First-principles data

## thallium arsenic selenide (space group No. 160), at 0.5 GPa
HSE06 results
average volume per atom: 29.9 Å^3/atom
measured: Tl3AsSe3 (R3m) at ambient pressure: volume 28.50 Å³/atom (diffraction)

## ZrOHI (space group No. 166), at 2 GPa
HSE06+D3(BJ) results
theoretical smallest direct gap: 3.190 eV

## NaInGeO4 (space group I-4)
MACE-MPA-0 (machine-learned potential) results
lowest zone-center optical phonon frequency (negative if imaginary): 134.6 cm⁻¹

## theta-tantalum nitride
OFR2 results
theoretical energy band gap: 0.00 eV
measured: TaN (ε, hexagonal, P-62m): band gap 0 eV (a metal, no gap)

## HfZr3N2 (space group No. 38)
SevenNet-l3i5 (machine-learned potential) results
lowest zone-center optical phonon frequency (negative if imaginary): 41.19 cm⁻¹

## Ga5As4Sb (space group No. 119)
MACE-MPA-0 (machine-learned potential) results
E_f: -0.30 eV atom⁻¹

## Zn4Se3Te (space group No. 8)
PBEsol results
hole eff. mass (directional harmonic avg.): 0.238 m₀
G_VRH: 26.53 GPa
E_VRH: 69.35 GPa
Hill-averaged Poisson ratio: 0.307
longitudinal sound speed in the polycrystalline material: 4.170 km s⁻¹
speed of sound (shear waves, polycrystal): 2.200 km s⁻¹

## In3GaSbAs3 (space group No. 38)
r2SCAN results
remark: without LO-TO splitting
ω_max(Γ): 231 cm⁻¹

## Ag2Ru5 (space group No. 139)
r2SCAN+SOC results
average volume per atom: 14.6 Å^3/atom

## GaAlPAs (space group R3m), -3% uniaxial strain along [0001]
GFN1-xTB (tight binding) results
remark: without LO-TO splitting
ω_max(Γ): 410 cm⁻¹

## Ta2V3Nb (space group R-3m)
PBEsol results
lowest zone-center optical phonon frequency (negative if imaginary): 142.2 cm⁻¹
phonon resistivity ρph perpendicular to c at room temperature: 62.90 μΩ·cm
phonon-limited resistivity along the c axis at room temperature: 45.63 μΩ·cm
electron-phonon coupling parameter: 0.590
electron mean free path λ (300 K): 2.251 nm

## Pd3Se2 (space group R32), at 7.5 GPa
r2SCAN results
density of electronic states g(E) within roughly 0.2 eV on either side of the Fermi level: 0.338 states/eV per atom

## In2NP (space group No. 156), +0.75% biaxial strain in the (0001) plane
LAK results
strain energy: 0.905 meV/atom
average of the two in-plane principal stresses (tension taken as positive): 1.154 GPa

## W2TaSi6 (space group Fmmm)
HISS results
density of electronic states g(E) within roughly 0.2 eV on either side of the Fermi level: 0.206 states/eV per atom

## BaZnOSe (space group No. 156), on the lattice of BaZnOTe
r2SCAN results
lowest zone-center optical phonon frequency (negative if imaginary): 64.82 cm⁻¹

## AsF4 (space group P1)
G0W0+BSE results
Eb^exc of the direct-exciton ground state: 3.620 eV
lowest dipole-allowed exciton energy: 6.101 eV
refractive index at λ = 589 nm from the Bethe–Salpeter equation: 1.508

## Sc2ZnSnO6 (space group R3), +2% uniaxial strain along [0001], other dimensions held
PBEsol results
strain energy: 3.217 meV/atom
axial stress under uniaxial loading (tensile positive): 4.413 GPa

## SnGe3Si6 (space group No. 119)
PET-MAD-S 1.6 (machine-learned potential) results
E_f: 0.06 eV atom⁻¹

## MgSnTeO6 (space group No. 149)
DD-r2SCANH results
theoretical smallest direct gap: 5.635 eV

## ThCr2Si2-type SrCo2Si2 (space group No. 139)
MACE-MPA-0 (machine-learned potential) results
remark: without LO-TO splitting
ω_max(Γ): 326 cm⁻¹

## Ba2LaBiO6 (space group C2/m), -3% uniaxial strain along [010]
HSE06 results
average volume per atom: 16.6 Å^3/atom

## Hf2AgCu (space group No. 123)
LAK results
remark: doubtful: it includes the strain energy of another functional's geometry
E_f: 0.16 eV atom⁻¹

## Ag3ScIn2Se6 (space group No. 12)
PET-OMat-S (machine-learned potential) results
average volume per atom: 28.3 Å^3/atom

## AuGeAs2 (space group No. 12), +1.5% biaxial strain in the (010) plane
PBEsol results
length of lattice vector a: 11.38 Å
unit cell dimension b: 3.637 Å
c-axis length: 4.060 Å
ρ: 8.783 g/cm3
average nearest-neighbour interatomic distance: 2.560 Å
minimum distance from Ge to its nearest neighbors: 2.725 Å

## InGaSe2 (space group No. 156), at 1.5 GPa
HSE06+D3 results
lowest zone-center optical phonon frequency (negative if imaginary): 20.71 cm⁻¹

## Ga2AlP2Bi (space group No. 119), on the lattice of Ga2AlP2Sb
GW (G₀W₀@r2SCAN) results
theoretical smallest direct gap: 0.798 eV

## Ba2SrMn2O8 (space group No. 166)
HISS results
average volume per atom: 14.9 Å^3/atom

## SrCu2O3 (space group Pmmn)
PBEsol results
lowest zone-center optical phonon frequency (negative if imaginary): 30.63 cm⁻¹

## LaPdAs (space group No. 216)
r2SCAN results
average volume per atom: 24.0 Å^3/atom

## TaNbV2C3 (space group No. 160)
PET-MAD-S 1.6 (machine-learned potential) results
lowest zone-center optical phonon frequency (negative if imaginary): 93.77 cm⁻¹

## Mg2Hg3Se3Te2 (space group R3m)
PBEsol results
remark: without LO-TO splitting
ω_max(Γ): 300 cm⁻¹

## La2FeSn (space group R3m)
PBEsol results
remark: not the ground state
average volume per atom: 24.4 Å^3/atom